According to PBE+D3, zinc-blende boron monoarsenide has a volume of 13.5 Å3/atom. When BAs (F-43m) is measured, the volume is 13.63 Å³/atom (diffraction).
According to r2SCAN, BaPd(IO3)4 (P1) has a heat of formation of -0.76 eV/atom.